DFT results

(01-12)-oriented trigonal C2 Hf3 N1 surface (No. 164) / r²SCAN / surface energy 1.8 J/m2
monoclinic Bi1 In1 Na2 Se4 (No. 13) / r²SCAN / volume 25 Å³/atom
monoclinic Li1 Mg1 N4 W1 Y1 (No. 14) / r²SCAN / energy of formation -1.2 eV/atom
orthorhombic H6 Th2 Y1 (No. 71) / PBEsol / volume 13 Å³/atom
(112)-oriented orthorhombic Ge1 Mg1 Pt1 surface (No. 62) / r²SCAN / surface energy 1.0 J/m2
CaGa2Te2S2 (R-3m) / HSE06+D3 / theoretical band gap 2.2 eV
MgInGaSnN4 (Pc) / r²SCANh / theoretical least direct gap 1.95 eV / theoretical band gap with spin-orbit coupling 1.95 eV / density 5.90 g/cm³ / energy above competing phases 11 meV/atom
orthorhombic B2 O3 (No. 60), temperature: 300, bands: hse06, carriers: electrons, doping: 19 / strained cells' levels (r²SCAN, without spin-orbit coupling) / electrons' deformation potential 10.0 eV
RbPrCdS3 (Cmcm), (041) surface / r²SCAN+rVV10 / surface energy 0.5 J/m2
tetragonal In1 O6 Sn1 Ta1 (No. 102) / r²SCAN / density 7.70 g/cm³ / energy above competing phases 41 meV/atom / cohesive energy 5.74 eV/atom
orthorhombic Co1 Mn1 Si4 (No. 64) / r²SCAN (remark: with a line 92% as strong at 169 cm⁻¹) / strongest Raman line above 50 cm⁻¹ 350 cm⁻¹
CrB-type VB, spin-orbit: if heavy / linear response in r²SCAN / electron-phonon coupling λ 0.20
TlSbPo2 (P63/mmc) / r²SCAN+rVV10 / shear modulus 16 GPa / Young's modulus 41 GPa
TiMn2 (P63/mmc) / r²SCAN / energy of formation -0.1 eV/atom; vs measured: formation enthalpy -86.75 kJ/mol (298 K, drop calorimetry)
2H-LiTaS2 / r²SCAN / shear modulus 65 GPa / Young's modulus 158 GPa
ScZr3 (Pm-3m) / r²SCAN / net moment 0.0 μB/atom